Simulation summary

HSE06 run on SnGe4 [R3m], +0.8% uniaxial strain along [0001] finished: calculated electronic band gap = 0.0 eV
r2SCAN+rVV10 run on Hg₄SSe₃ [Pm, monoclinic] finished: calculated electronic band gap = 0.0 eV
PBEsol run on Be₅Cd₂Te₇ [R3m, rhombohedral] finished: calculated electronic band gap = 1.2 eV
MN12-SX run on cubic perovskite MgCsCl₃ finished: calculated electronic band gap = 6.0 eV [lab value: MgCsCl3 (P63/mmc): band gap 8.5 eV]
HSE12s run on SrPtGa3 [I4mm] finished: calculated electronic band gap = 0.0 eV
revTPSS run on NbTa₂K₃O₉ [Cmmm, orthorhombic] finished: calculated electronic band gap = 1.9 eV
HSEsol run on CdAu₂SiSe₄ [I4̄2m, tetragonal] finished: calculated electronic band gap = 0.4 eV
PBEsol run on Ag₂LiSbS₄ [I4̄, tetragonal], +1% uniaxial strain along [110], other dimensions held finished: calculated electronic band gap = 0.6 eV
TM run on Sr2SiF8 [C2/m], +1% uniaxial strain along [001] finished: calculated electronic band gap = 6.5 eV
r2SCAN run on Zn₂Co₂Ge [P3̄m1, trigonal], -1.6% uniaxial strain along [11-20] finished: calculated electronic band gap = 0.0 eV
r2SCAN run on OsTaLiSi [F4̄3m, cubic] finished: calculated electronic band gap = 0.7 eV
r2SCAN0 run on Pb4STe3 [C2/m] finished: calculated electronic band gap = 1.9 eV
PBEsol run on CuHfGe [P6̄m2, hexagonal], on the lattice of HfCuSn finished: calculated electronic band gap = 0.0 eV
r2SCAN+D3(BJ) run on Sb4Se3 [R-3m], +1% uniaxial strain along [1-100] finished: calculated electronic band gap = 0.0 eV
DSH run on LaCsTe₂ [R3m, rhombohedral] finished: calculated electronic band gap = 2.8 eV
LDA run on GeSi₅ [I4̄m2, tetragonal] finished: calculated electronic band gap = 0.4 eV
HSEsol run on MoHfS₃Te [P3m1, trigonal], +1.6% biaxial strain in the (0001) plane, other dimensions held finished: calculated electronic band gap = 0.0 eV
PBEsol run on NaYO₂ [R3̄m, rhombohedral], on the lattice of YCuO2 finished: calculated electronic band gap = 1.9 eV
HISS run on InCd₃La₆ [Pmm2, orthorhombic] finished: calculated electronic band gap = 0.0 eV
r2SCAN run on MgCdZnSe3 [Imm2] finished: calculated electronic band gap = 1.9 eV
HSE06 run on Cu₂CaSiSe₄ [I4̄2m, tetragonal], on the lattice of CaCu2SiS4 finished: calculated electronic band gap = 2.3 eV
HSE06 run on AuGaTe2 [I-42d], +1.2% uniaxial strain along [110] finished: calculated electronic band gap = 0.3 eV
r2SCANh run on KCaCO3F [P-6m2] finished: calculated electronic band gap = 5.8 eV
HSE06 run on Ga₂Al₃P₂Bi₃ [R3m, rhombohedral], on the lattice of Ga2Al3P2Sb3 finished: calculated electronic band gap = 0.3 eV